First-principles data

- tetragonal Zr4GaSi [I422]: HSE12 bulk modulus K 124 GPa
- rhombohedral Rb4CdAs2 [R-3m]: r²SCAN bulk modulus K 14 GPa
- hexagonal Au3Cu [P63/mmc]: GGA-PBEsol bulk modulus K 172 GPa
- monoclinic BaSi4O9 [C2], on the lattice of PbSi4O9: MACE-MPA-0 (machine-learned potential) bulk modulus K 161 GPa
- monoclinic AgBi2S3F [P21/m]: PET-MAD-S 1.6 (machine-learned potential) bulk modulus K 38 GPa
- Ru2NiAl [P4/mmm]: GGA-PBEsol bulk modulus K 250 GPa
- trigonal ordered Si0.5Ge0.5 [P3m1]: PET-OMat-S (machine-learned potential) bulk modulus K 73 GPa
- tetragonal CdGeAs2 (cadmium germanium arsenide) [I-42d], on the lattice of CdGeP2: r²SCAN bulk modulus K 104 GPa; vs experiment: unstrained CdGeAs2 (I-42d): bulk modulus = 69.7 GPa
- Co5CuIn6 [Cmmm]: r²SCAN (remark: doubtful) bulk modulus K 119 GPa
- rutile titanium dioxide [P42/mnm]: MACE-MPA-0 (machine-learned potential) bulk modulus K 199 GPa; vs experiment: bulk modulus = 211.5 GPa (rutile, adiabatic)
- cubic FeCo2Zn [Fm-3m]: GGA-PBEsol bulk modulus K 206 GPa
- monoclinic LaC2 (lanthanum dicarbide) [C2/c]: GGA-PBEsol bulk modulus K 90 GPa; vs experiment: LaC2 (tetragonal CaC2-type, I4/mmm): bulk modulus = 76.3 GPa (300 K, synchrotron powder XRD in diamond anvil cell)
- rhombohedral SnAl2C [R-3m]: MACE-MPA-0 (machine-learned potential) bulk modulus K 82 GPa
- PtCu3Al [Imm2]: MACE-MPA-0 (machine-learned potential) bulk modulus K 149 GPa
- tetragonal ordered Cs0.5Rb0.5H [P4/mmm]: AM05 bulk modulus K 12 GPa
- orthorhombic Zn8SSe2Te5 [Pmm2]: Stillinger-Weber (force field) bulk modulus K 74 GPa